Calculated properties

Experiment gives SnCl2 (Pnma) a band gap of 3.9 eV. With DD-RSH-CAM with spin-orbit coupling, we obtain for cotunnite-type tin dichloride (using the r2SCAN-rVV10 relaxed structure) a calculated min. direct gap of 4.79 eV.

Calculations on zircon-type ZrSiO4 with r²SCAN yield a calculated min. direct gap of 5.48 eV.

As measured, Ga4SnS7 (Pc) has a band gap of 3.1 eV (monoclinic). Calculations on Ga4SnS7 (space group Pc) with B3LYP yield a calculated min. direct gap of 3.47 eV.

In experiments on CrOCl (Pmmn), the band gap is 3.2 eV. With G0W0@r2SCAN, we obtain for chromium(III) oxide chloride (CrOCl) (space group Pmmn) (at the r2SCAN+U+rVV10 geometry) a calculated min. direct gap of 3.25 eV.

Experimentally, HgIn2Se4 (I-4) has a band gap of 1.45 eV. With HSE, we obtain for HgIn2Se4 (space group I-4) a calculated min. direct gap of 1.49 eV.

When AgSbO3 (Fd-3m) is measured, the band gap is 2.3 eV (powder, spectroscopic ellipsometry). With mTASK, we obtain for pyrochlore silver metaantimonate (structure relaxed at the r²SCAN level) a calculated min. direct gap of 1.76 eV.

Calculations on Cs2Hg3I8 (space group Cm) with r2SCAN, corrected for spin-orbit coupling yield a calculated min. direct gap of 1.87 eV.

With B3LYP, we obtain for zinc hexathiohypodiphosphate (Zn2P2S6) (space group C2/m) (using the r2SCAN-rVV10 relaxed structure) (remark: it relaxed far from the starting structure) a calculated min. direct gap of 3.92 eV.

When Na2In2SiS6 (Cc) is measured, the band gap is 3.27 eV (monoclinic). With QSGW, we obtain for Na2In2SiS6 (space group Cc) (on the r2SCAN structure) a calculated min. direct gap of 4.84 eV.

With r2SCAN0, we obtain for α-NbO2 (space group I41/a) a calculated min. direct gap of 2.48 eV.

In experiments on SmNbO4 (C2/c), the band gap is 4.95 eV (monoclinic fergusonite, powder, UV-vis diffuse reflectance). With r2SCANh, we obtain for samarium orthoniobate (SmNbO4) (space group C2/c) (remark: 4f levels left out) a calculated min. direct gap of 5.19 eV.

In the lab, CsCdInTe3 (C2/c) shows a band gap of 1.78 eV (monoclinic). With HSE, we obtain for CsCdInTe3 (space group C2/c) a calculated min. direct gap of 2.04 eV.

In the lab, ReSi1.75 (alloy, triclinic, P1) shows a smallest direct gap of 0.36 eV (298 K, optical measurements). With HSEsol, we obtain for Re4Si7 (space group Cm) a calculated min. direct gap of 0.62 eV.

Calculations on thallous telluride (Tl2Te) (space group C2/c) with LAK yield a calculated min. direct gap of 1.16 eV.

Measurements on PbCrO4 (P21/c) find a band gap of 2.3 eV. With vdW-DF3-opt2, we obtain for crocoite (lead(II) chromate) a calculated min. direct gap of 1.86 eV.

With LC-ωPBE, we obtain for beta-CdTeO3 (space group Pnma) (on the r2SCAN structure) a calculated min. direct gap of 9.05 eV.